DFT results

## SrCoSc2S6 (space group C2/m)
DFT-r2SCAN results
largest atomic moment: 1.71 μB
magnetisation: 0.00 T
lead of parallel spins over the best other order: -61 meV per magnetic atom

## La2CuIn (space group Fm-3m), (110) surface
DFT-PBEsol results
work function: 3.1 eV

## ZnNi2ZrO5 (space group Pc)
r²SCAN+U results
net moment: 0.0 μB per atom

## Ca2MnO4 (space group I41/acd)
r²SCAN+U results
bulk modulus: 156 GPa

## radium tin tungsten oxide (RaSnWO6) (space group Pnma)
DFT-r2SCAN results
volume: 14 Å³ per atom

## manganese technetium oxide (MnTcO3) (space group C2/c)
r²SCAN+U results
net moment: 0.0 μB per atom

## manganese cobalt carbide (Mn2Co2C) (space group P4/mmm)
DFT-r2SCAN results
bulk modulus: 149 GPa

## niobium silicide (NbSi) (space group Pnma), non-spin-polarized
DFT-r2SCAN results
density: 6.54 g/cm³
cohesive energy: 6.14 eV/atom
states at Fermi level: 0.538 per eV per atom

## ZnCo3Sb4O14 (space group P6_3)
r²SCAN+U results
remark: the magnetic order is undecided
net moment: 0.0 μB per atom

## Ni2Pt3 intermetallic (space group P-3m1)
DFT-r2SCAN results
volume: 14 Å³ per atom

## Li6Ni3Fe5CrO15 (space group P-1)
r²SCAN+U results
shear modulus: 90 GPa
Young's modulus: 225 GPa

## thallium mercury cadmium telluride (Tl2HgCd3Te5) (space group Cm)
r²SCAN+rVV10 results
calculated band gap: 0.9 eV

## Na2BeB2O5 (space group P2_1)
DFT-r2SCAN results
energy of formation: -2.4 eV per atom

## Mg2GeSiO6 (space group I4_1/acd), non-spin-polarized
r²SCAN+U+rVV10 results
energy of formation: -2.7 eV per atom

## Mn2TeSe (space group P-6m2)
DFT-HSE06 results
calculated band gap: 1.6 eV
experiment: Mn2TeSe (alloy, P63mc): band gap = 2.7 eV (film, UV-visible optical transmission)

## silver scandium iridium oxide (AgScIr2O6) (space group P-1)
DFT-r2SCAN results
volume: 12 Å³ per atom